crystal & symmetry & system & experiment & functional & remark & result \\
\hline
Nb2Ti3Mo4 & P-3m1 & - & - & r2SCAN & - & average volume per atom 16 Å³ per atom \\
NaIn₂TiCl₆ & R3̄ & - & - & r2SCAN & - & average volume per atom 26 Å³ per atom \\
PbSrTi₂O₆ & P4/mmm & - & - & PBEsol & - & average volume per atom 12 Å³ per atom \\
Pt₃SSe₅ & P31m & - & - & LDA & doubtful: it relaxed to a cell whose proportions differ from the given one's by over 8% & average volume per atom 19 Å³ per atom \\
CaZnGe & P6₃/mmc & - & - & PBEsol+SOC & - & electronic density of states near the Fermi level (within about 0.2 eV) 0.200 states/eV per atom \\
NbPt3 & P21/m & -3.6% biaxial strain in the (010) plane & - & r2SCAN & - & maximum first-shell Pt–neighbour separation r_max 2.932 Å; ε_⊥ (normal to the (010) plane) 4.031 % \\
RbLiH₂Br₂Cl₂ & P1 & - & - & PBEsol & doubtful: it relaxed to a cell whose proportions differ from the given one's by over 8% & average volume per atom 25 Å³ per atom \\
Mg₄Zn₃CdSe₈ & C2 & [001] axis strained by +4.5%, remaining dimensions unchanged & - & HSE06 & - & CBM effective mass 0.17 mₑ \\
Nb₂CoIrNi₈ & P4̄m2 & - & - & optPBE-vdW & - & net spin moment 0.2 μB/atom \\
Li₂SiTe₃ & Imm2 & - & - & HSE06 & doubtful: the cell is unstable against strain in DFT & K_0 25 GPa \\
MnFe₆Ge & P6̄m2 & +1.2% uniaxial deformation along [112̄0] & - & PBEsol+DMFT & - & highest long-lived on-site d-electron moment in the paramagnetic (PM) phase 3.074 μ_B; maximum short-time (τ = 0) d-shell moment 3.362 μ_B \\
CrPt₂Cd & P4/mmm & - & - & r2SCAN & - & cell parameter a 2.847 Å; lattice constant c 7.737 Å; density ρ 14.68 g/cm³; ⟨d_NN⟩ 2.722 Å \\
Y3PtLi2 & P-3m1 & - & - & PBEsol & - & average volume per atom 22 Å³ per atom \\
Nb₅WC₃N₃ & P3m1 & - & - & PET-OMAD-S (machine-learned potential) & - & shear modulus (VRH average) 168.2 GPa; Hill Young's modulus E_H 423.8 GPa; c11 501.7 GPa; c12 169.6 GPa; c13 164.9 GPa; c33 663.9 GPa \\
carbon tetrabromide phase II & - & at 8 GPa & - & rVV10 & - & harmonic mean of the directional hole effective masses 0.877 mₑ \\
Fe3Rh4Si & I4/mmm & - & - & r2SCAN & - & net spin moment 0.0 μB/atom \\
W3VCrN5 & R3m & at 1.5 GPa & - & HSE06 & not the ground state & net spin moment 0.5 μB/atom \\
C6F8O4 & P-1 & at 1.5 GPa & - & rVV10 & - & frequency of the lowest Γ-point optical mode (negative values denote imaginary frequencies) 62.25 cm-1 \\
Pb₄Cd₂Se₅Te & P3̄m1 & - & - & PBEsol & - & average volume per atom 27 Å³ per atom \\
Fe3Ni4 & R3 & - & - & r2SCAN & - & spin polarisation of the electronic states near the Fermi level -66.65 %; maximum local spin moment 3.021 μ_B \\
hexagonal Mn₃Ge & - & +0.75% uniaxial deformation along [0001] & - & r2SCAN & - & average volume per atom 14 Å³ per atom \\
Ta₂Co & I4/mcm & -1.6% uniaxial deformation along [001] & unstrained Ta2Co (I4/mcm): a = 6.116, c = 4.969 Å (diffraction) & r2SCAN & - & cell parameter a 6.111 Å; lattice constant c 4.890 Å; density ρ 15.31 g/cm³; ⟨d_NN⟩ 2.547 Å; shortest Ta–neighbor distance in the first coordination shell 2.599 Å; maximum first-shell Ta–neighbour separation r_max 3.243 Å \\
Cd₈S₆TeSe & Pm & - & - & B3LYP & - & photon energy at which the absorption coefficient reaches 10 μm⁻¹ 3.609 eV; reflectivity at 589 nm 18.13 %; RI at 589 nm 2.483; optical extinction coefficient at a wavelength of 589 nm 0.008; RI at 193 nm 2.334; optical extinction coefficient at a wavelength of 193 nm 1.254 \\
YSc₂Sb₃ & I4/mmm & - & - & vdW-DF-cx & - & average volume per atom 26 Å³ per atom \\